Simulation summary

- hafnium indium carbide MAX phase (P63/mmc, hexagonal): PBEsol lattice constant a 3.294 Å, lattice constant c 14.70 Å, density 11.64 g/cm³, mean distance to the nearest neighbour 2.470 Å; vs observed: a = 3.309, c = 14.723 Å (powder), density 11.57 g/cm³ (theoretical density from lattice parameters)